Calculated properties

Formula	Space group	System	Method	Calculated largest gap near E_F [eV]	Calculated highest occupied to lowest unoccupied eigenvalue gap [eV]	measured
InGa2Al3N6	Cm	neutral N vacancy (site 2 of 6), 36-atom cell	DFT-PBE	1.890	0.018	-
GeSb2Te4	R3m	-	rVV10	0.286	0.286	-
AgNO2	Imm2	-	HSE06@PBE	2.703	2.703	-
TiO2-II	-	Nb atom occupying a Ti lattice site (NbTi), 25% Nb doping	DFT-r2SCAN	2.887	0.000	TiO2 (Pbcn): band gap = 3.18 eV (powder, nanostructure, valence-loss EELS and UV-VIS diffuse reflectance)
Al2SeS	P-6m2	-	HSE06@PBE	1.987	1.987	-
Cs3AlF6	Fm-3m	-	PBE0@PBE	9.168	9.168	-
MgHgZn3S5	Cm	neutral Hg-on-Zn antisite (site 3 of 3), 30-atom cell	HSE06@PBE	1.937	1.937	-
ordered CuIn0.5Al0.5O2	P2/m	-	vdW-DF	0.829	0.829	-
InGaS3	R3c	neutral Ga-on-In antisite, 40-atom cell	DFT-HSE06	1.300	1.300	undoped InGaS3 (P61): band gap = 2.73 eV (imaging spectroscopic ellipsometry)
ordered In0.5Ga0.5S0.5Se0.5	-	2D sheet	DFT-r2SCAN	2.244	2.244	-
HgZn4Te5	Cm	-	vdW-DF	0.469	0.469	-
AsSbS3	C2/m	-	SCAN	0.819	0.819	AsSbS3 (amorphous): optical gap = 1.93 eV (film, 298 K, indirect allowed Tauc fit, as-prepared, optical transmission)